First-principles data

r2SCAN meta-GGA gives Zn4Si2O7(OH)2·H2O (Imm2) a volume per atom of 11.5 Å^3/atom. In experiments on it, the volume is 11.46 Å³/atom (70 K, diffraction).
the study of adsorption in HSE06+D4 (starting from r2SCAN+rVV10's structures) gives a (10-14) slab of InScSe2 (#166) (slab: large) a hydrogen adsorption energy E_ads at the HSE06-D4 level of 1.27 eV.
r2SCAN meta-GGA predicts that a (001) slab of NbZr4C4 (#87) has a surface formation energy of 1.71 J/m².
r2SCAN meta-GGA predicts that W3Ta5 (#47) (nonmagnetic calculation) has a calculated VBM–CBM gap of 0.00 eV.
r2SCAN meta-GGA predicts that interstitial O in Ir2Co13 (#2) has an Eb of one added O atom of 0.48 eV, a relaxation volume Ω_rel of an interstitial oxygen atom of 9.2 Å³ and an O-induced change in net cell magnetic moment (one atom added) of 0.77 Bohr magnetons.
HSE06 hybrid DFT predicts that Ir4Ge5 (#116) has a calculated smallest valence-to-conduction band separation at the same k-point of 0.49 eV.
RPBE gives a (111) slab of tau-phase Co21U2B6 a hydrogen adsorption energy calculated with the RPBE functional of -0.41 eV, a DFT-RPBE CH3 adsorption energy of 0.62 eV and a RPBE adsorption energy of H relative to that of CH3 of -1.03 eV.
HSE06 hybrid DFT predicts that Ba2InTaO6 (Fm-3m) has a calculated smallest valence-to-conduction band separation at the same k-point of 5.93 eV.
r2SCAN meta-GGA gives InNi6Te2 (#107) a bulk modulus K of 119 GPa.
r2SCAN meta-GGA predicts that WIr7N16 (#1) (remark: the magnetic order is undecided) has a maximum atomic magnetic moment μ_max of 0.43 Bohr magnetons, a μ_0M_s of 0.05 T and an energy of the lowest non-ferromagnetic order relative to the ferromagnetic state of -1 meV per magnetic atom.
the study of a defect (r2SCAN+rVV10, against HSE06's band edges) gives interstitial H in monazite-type VPrO4 a ΔEf of the defect at midgap under optimal growth conditions for its formation of 0.24 eV.
r2SCAN meta-GGA gives CuRh3Ti2 (#164) a crystal density of 9.31 g/cm^3, an energy relative to the most stable decomposition products of -18 meV atom⁻¹, a cohesive energy of 5.64 eV per atom and a density of states at the Fermi energy of 0.23 per eV per atom.
r2SCAN meta-GGA predicts that a (010) slab of Sc3CO2 (#71) has a molecular N2 adsorption energy (DFT, r2SCAN) of -0.43 eV.
HSE06 hybrid DFT predicts that ZrK2O3 (#62) has a calculated smallest valence-to-conduction band separation at the same k-point of 5.29 eV and a calculated band gap in the presence of spin-orbit coupling of 5.29 eV.
r2SCAN+rVV10 gives the (110) surface of Cu2SeBr (I-42d) a surface formation energy of 0.44 J/m².
HSE06 hybrid DFT predicts that GaBaN (#63) has a crystal density of 5.38 g/cm^3 and an energy relative to the most stable decomposition products of 70 meV atom⁻¹.
r2SCAN meta-GGA predicts that Li3Nd2B3O9 (#14) has a heat of formation of -2.94 eV per atom.
r2SCAN+rVV10 predicts that the (11-20) surface of ZnAlBiTe (R3m) has a surface formation energy of 0.49 J/m².
r2SCAN meta-GGA predicts that Ti3HfN4 (#65) has a volume per atom of 10.1 Å^3/atom.
r2SCAN meta-GGA gives a neutral vacancy on the Gd sublattice in hexagonal InGdO3 a change in net magnetic moment per vacancy of 6 Bohr magnetons.
r2SCAN+rVV10 predicts that Sn2ZnHgSb4 (#82) has a crystal density of 6.30 g/cm^3, an energy relative to the most stable decomposition products of 26 meV atom⁻¹, a cohesive energy of 2.59 eV per atom and a density of states at the Fermi energy of 0.00 per eV per atom.
r2SCAN+rVV10 gives Au6PtBa12 (#148) a modulus of elasticity in shear of 8 GPa and an E of 21 GPa.
r2SCAN+rVV10 gives a (110) slab of Ga2SbAs (#122) a surface formation energy of 0.75 J/m².
r2SCAN meta-GGA gives AgTbBaS3 (#12) a modulus of elasticity in shear of 30 GPa and an E of 78 GPa.
r2SCAN meta-GGA gives LaB2O4F (Pbca) a crystal density of 4.23 g/cm^3, an energy relative to the most stable decomposition products of 17 meV atom⁻¹ and a cohesive energy of 6.79 eV per atom.
r2SCAN meta-GGA predicts that Se as a dilute alloying solute in NbZr5C6 (#12) has an E_sol(Se_C) of 0.31 eV, a solution energy of Se on the C site at saturation of 2.51 eV and a Se_C defect relaxation volume ΔV_rel of 14.2 Å³.
PBE0 predicts that TiMgF6 (#225) (nonmagnetic calculation) has a calculated smallest valence-to-conduction band separation at the same k-point of 7.74 eV and a crystal density of 2.71 g/cm^3.
r2SCAN meta-GGA predicts that a (061) slab of InNi2Tm2 (#65) (nonmagnetic calculation) has a surface formation energy of 1.40 J/m².
r2SCAN meta-GGA gives a (101) slab of Ru3Nb2Ta (#51) a surface formation energy of 2.66 J/m².
r2SCAN meta-GGA gives a neutral Ba vacancy in BaAgAs (P63/mmc) (Ba-rich) an energy of formation of 3.45 eV.
r2SCAN+rVV10 predicts that a (110) slab of orthorhombic SnZnN2 (#33) has a surface formation energy of 1.78 J/m².
r2SCAN meta-GGA predicts that the (103) surface of Y2Te3 (Fddd) has a surface formation energy of 0.39 J/m².